Simulation summary

rev-vdW-DF2 run on monoclinic TaB2F8 (C2/m, monoclinic) finished: formation energy = -2.34 eV/atom
HSE06 hybrid DFT run on cubic WCoCu4 (F-43m, cubic) finished: formation energy = 0.40 eV/atom
DFT (PBEsol) run on Pt2Ge3 (P63/mmc), on the lattice of Pt2Si3 finished: bulk modulus = 236 GPa
MGGAC run on triclinic Cu2Al2Se2TeS (P1, triclinic) finished: theoretical band gap = 1.85 eV
r2SCAN meta-GGA run on trigonal SnGe2O6 (P-31m, trigonal) finished: formation energy = -1.86 eV/atom
r²SCAN+D3(BJ) run on monoclinic C4H2N2O4 (P21/c, monoclinic), P = 3 GPa finished: longest distance from C to its first shell of neighbours = 1.524 Å, change in volume = -8.900 %
r2SCAN meta-GGA run on orthorhombic NbAu5 (Cmmm, orthorhombic), +2% isotropic strain within the (001) plane finished: lattice constant a = 4.481 Å, lattice constant b = 12.22 Å, lattice constant c = 3.899 Å, density = 16.77 g/cm³, mean distance to the nearest neighbour = 2.791 Å, shortest distance from Nb to its first shell of neighbours = 2.793 Å
HSE06 hybrid DFT run on monoclinic Pb4Sn2S3Se3 (Cm, monoclinic), -1.5% isotropic strain within the (100) plane finished: lattice constant a = 22.45 Å, lattice constant b = 4.188 Å, lattice constant c = 7.368 Å, density = 7.074 g/cm³, mean distance to the nearest neighbour = 2.848 Å, shortest distance from Se to its first shell of neighbours = 2.784 Å
DFT (PBEsol) run on rhombohedral Sc2SbS (R-3m, rhombohedral) finished: volume = 20.4 Å³/atom
DFT (PBEsol) run on orthorhombic LiLa2O3H (Immm, orthorhombic), [100], [010] shear strain component = +1.5% finished: electron effective mass = 0.62 m_e
DFT-LDA run on monoclinic VTiNbS6 (Cm, monoclinic), -2.25% [010] uniaxial strain finished: density of states within about 0.2 eV of the Fermi level = 0.891 states/eV per atom, largest spin moment on one atom = 0.001 μB
DFT (PBEsol) run on cubic Fe4Ir8In3Ga (Pm-3m, cubic) finished: volume = 14.5 Å³/atom
r2SCAN meta-GGA run on SrPdAs (P-6m2) (remark: doubtful: the average over energy may be far from the value at the Fermi level itself, and can even change the other way) finished: density of states within about 0.2 eV of the Fermi level = 0.470 states/eV per atom
HSE06 hybrid DFT run on orthorhombic Cu2FeSiS4 (Pmn21, orthorhombic), udud magnetic order finished: largest spin moment on one atom = 3.447 μB, energy relative to the parallel start = -0.912 meV per Fe atom [experiment: Cu2FeSiS4 (Pmn21): ordered moment 2.9 μB (for Fe, 2 K, neutron powder diffraction)]
LAK run on Al4As3Sb (R3m), +1% uniaxial strain along [0001] finished: electron effective mass = 0.35 m_e
DFT (PBEsol) run on tetragonal Sn2HfPbO6 (P4mm, tetragonal) finished: formation energy = -2.04 eV/atom
BEEF-vdW run on orthorhombic RhNiAgIn3 (Amm2, orthorhombic), +1% isotropic strain within the (001) plane (remark: doubtful) finished: energy relative to the unstrained cell = 1.573 meV/atom
DFT (PBEsol) run on rhombohedral Ni5Cu3 (R-3m, rhombohedral) finished: volume = 10.7 Å³/atom
AM05 run on tetragonal PbCdSn2Te4 (I4/mmm, tetragonal) finished: volume = 31.2 Å³/atom
DFT (PBEsol) run on tetragonal BaLaFeTaO6 (I-4, tetragonal), -2.4% [100] uniaxial strain finished: magnetic moment = 0.40 μB/atom
PET-OMat-S (machine-learned potential) run on Mn3Ni (Pm-3n) finished: formation energy = 0.01 eV/atom
HSE06 hybrid DFT run on rhombohedral Sn3PtS7Te (R3m, rhombohedral), +3% [0001] uniaxial strain finished: electron effective mass = 0.49 m_e
DFT (PBEsol) run on trigonal CdZn5S5Se (P3m1, trigonal) finished: elastic Debye temperature = 305.9 K
GAM run on rhombohedral PbSb2S4 (R-3m, rhombohedral) finished: electron effective mass = 0.27 m_e
TM run on trigonal InCu5 (P-3m1, trigonal) (remark: doubtful: it includes the strain energy of another functional's geometry) finished: formation energy = 0.21 eV/atom
MACE-MPA-0 (machine-learned potential) run on Zr5O8 (R-3m) (remark: doubtful: it relaxed to a cell whose proportions differ from the given one's by over 8%) finished: shear modulus (Hill average) = 46.13 GPa, Young's modulus (Hill average) = 122.1 GPa, elastic constant C11 = 212.7 GPa, elastic constant C12 = 93.08 GPa, elastic constant C13 = 88.61 GPa, elastic constant C33 = 120.2 GPa
DFT (PBEsol) run on tetragonal La2P (I4/mmm, tetragonal), -1.5% isotropic strain within the (001) plane finished: density of states within about 0.2 eV of the Fermi level = 1.222 states/eV per atom, energy relative to the unstrained cell = 4.959 meV/atom, mean in-plane stress, positive in tension = -2.016 GPa
r2SCAN meta-GGA run on orthorhombic Lu3AlO6 (Cmc21, orthorhombic) finished: electron effective mass = 0.40 m_e
r2SCAN meta-GGA run on MgPt2 (Fd-3m) finished: density of states within about 0.2 eV of the Fermi level = 0.640 states/eV per atom
DFT (PBEsol) run on 8H-zinc(II) sulfide (P63mc, hexagonal), -1.2% isotropic strain within the (11-20) plane finished: electron effective mass = 0.17 m_e [experiment: unstrained ZnS (phase not stated): electron mass 0.28 m_e (at Γ)]
AM05 run on rock-salt InP (Fm-3m), -1% biaxial strain in the (001) plane finished: volume = 20.4 Å³/atom [experiment: unstrained InP (F-43m): volume 25.41 Å³/atom (diffraction)]
HSE06 hybrid DFT run on tetragonal IrCo4Al5 (P4/mmm, tetragonal) finished: lowest optical phonon at the zone centre (negative if imaginary) = 90.96 cm⁻¹